When orthorhombic MgRuCuZn in Pmmm (ε_biax = +2.4% in the (001) plane) is calculated with PBEsol, the near-Fermi-level density of states (DOS, window half-width ≈ 0.2 eV) is 0.483 states/eV per atom, the average vF is 3.953 10⁵ m/s, the E(ε) − E(0) is 11.00 meV per atom and the average in-plane normal stress (+ tensile, − compressive) is 5.310 GPa. We ran AM05 on CsCl-type SrS (external pressure of 4.5 GPa) and found that its direction-averaged hole mass mh (harmonic mean) is 0.384 m_0. When monoclinic Mg2LaNbO6 in C2/m is calculated with MACE-MPA-0 (machine-learned potential) (remark: without LO-TO splitting), the highest optical phonon frequency at Γ is 743 cm⁻¹. We ran QSGW on KYO2 in P63/mmc and found that its calculated minimum vertical band gap is 7.366 eV. We ran PET-OMat-S (machine-learned potential) on tetragonal Mn4Pt5 in I4/mmm (remark: not the ground state) and found that its V/N is 15.1 Å³/atom. We ran HSE06+BSE on double perovskite Ba2CdWO6 and found that its binding energy of the lowest zero-momentum exciton is 1.248 eV, its excitation energy of the lowest-lying bright excitonic state is 3.892 eV and its n(589 nm) with excitonic effects is 2.184. We ran PBEsol on trigonal Ni2Cu7 in P-31m and found that its formation energy is 0.00 eV atom⁻¹. When MgCd2SSe2 in P3m1 is calculated with vdW-DF-cx, the calculated bandgap energy is 0.28 eV. We ran r2SCAN on tetragonal Ba2RuCdN in P4/mmm and found that its formation energy is -0.38 eV atom⁻¹. We ran r2SCAN on Zr3Bi2P in Cmcm and found that its elastic-constant Debye temperature TD is 316.5 K. We ran SevenNet-l3i5 (machine-learned potential) on monoclinic Ca2LaLuCu2Se6 in Pm and found that its bulk elastic modulus is 48 GPa. When Cr2PdTe6 in P-31m is calculated with HSE06, the near-Fermi-level density of states (DOS, window half-width ≈ 0.2 eV) is 0.287 states/eV per atom, the spin polarisation near the Fermi level is 11.57 % and the maximum local spin moment is 3.136 Bohr magnetons. When rhombohedral FePd2Au in R-3m is calculated with LDA, the near-Fermi-level density of states (DOS, window half-width ≈ 0.2 eV) is 0.636 states/eV per atom, the average vF is 4.992 10⁵ m/s, the spin polarisation near the Fermi level is -54.02 % and the maximum local spin moment is 2.932 Bohr magnetons. We ran WC on hexagonal LaSH in P-6m2 and found that its effective mass of electrons is 0.39 m_0. We ran M05 on RbGeCl3 in Cmcm and found that its calculated minimum vertical band gap is 4.591 eV. In the lab, RbGeCl3 (P21/m) shows an optical gap of 3.9 eV (powder, UV-visible absorption edge). We ran PBEsol on tetragonal CaIr2In2 in I4/mmm (input structure in space group I4/mmm) and found that its formation energy is -0.25 eV atom⁻¹.